compound & symmetry & system & observed & functional & remark & ionization potential [eV] \\
\hline
GaO & Immm & (010) surface, 6.0 Å film & - & PBEsol & - & 5.41 \\
tetragonal ScGeTaO$_6$ (100) & #102 & t$_{film}$ = 4.6 Å & - & r2SCAN+D3(BJ) & - & 8.11 \\
monoclinic Ga$_2$Ti$_2$O$_7$ (010) & #14 & t$_{film}$ = 14.7 Å & - & r2SCAN & - & 7.58 \\
monoclinic calcium metavanadate (001) & #15 & t$_{film}$ = 11.1 Å & - & r2SCAN & - & 7.10 \\
monoclinic In$_2$GaAlSe$_6$ (001) & #15 & t$_{film}$ = 5.3 Å & - & LDA & - & 5.53 \\
cubic lithium hexahydridoplatinate(IV) & #225 & (111) surface, t$_{film}$ = 3.8 Å & - & TASK & - & 6.67 \\
InGaAl3Sb5 & Cm & (010) surface, 8.8 Å film & - & r2SCAN & - & 5.00 \\
HgIn4P4S & R3m & (11-20) surface, 6.2 Å film & - & PBEsol & - & 5.31 \\
trigonal SrMg$_2$As$_2$ (10-11) & #164 & t$_{film}$ = 13.5 Å & - & HSE06 & - & 4.16 \\
orthorhombic zirconium diselenide (100) & #29 & t$_{film}$ = 13.3 Å & ZrSe2 (P-3m1): ionisation energy 6.12 eV (single crystal, (001) face, photoemission) & HSE06@PBE & - & 4.56 \\
RbTlI2 & R-3m & (10-10) surface, 5.8 Å film & - & optB88-vdW & doubtful: a label or description may not fit the structure that was computed & 5.37 \\
tetragonal AgHg$_2$BSe$_4$ (100) & #82 & t$_{film}$ = 14.4 Å & - & HSE12 & - & 6.15 \\
InSb$_2$S$_4$F & - & sheet & - & LDA & - & 6.16 \\
Rb2HgGeSe4 & I-42m & (001) surface, 6.9 Å film & - & LDA & - & 5.51 \\
rhombohedral LiLuTe$_2$ (11-20) & #166 & t$_{film}$ = 10.5 Å & - & LDA & - & 4.95 \\
trigonal Na$_2$ThP$_2$ (11-20) & #164 & t$_{film}$ = 10.9 Å & - & PBEsol & - & 3.74 \\
tetragonal RbAuS$_2$ (101) & #127 & t$_{film}$ = 14.5 Å & - & HSE06 & - & 4.78 \\
triclinic LiCl$_2$ (100) & #2 & t$_{film}$ = 7.0 Å & - & r2SCAN & - & 7.58 \\
monoclinic InSeF & #12 & sheet, layer number N = 1 & - & LDA & - & 6.24 \\
monoclinic Ca$_2$CrNbO$_6$ (010) & #14 & t$_{film}$ = 11.0 Å & - & r2SCAN & not the ground state & 4.73 \\
barite-type TlO$_4$Cl (001) & - & t$_{film}$ = 3.7 Å & - & HSEsol+SOC & - & 8.42 \\
trigonal K$_2$PbSnAs$_2$ (11-20) & #156 & t$_{film}$ = 6.3 Å & - & BLYP & - & 3.19 \\
orthorhombic GaAlNAs (110) & #31 & t$_{film}$ = 12.6 Å & - & PBEsol & - & 5.41 \\
SrHN & Cmcm & (001) surface, 10.8 Å film & - & LDA & - & 3.01 \\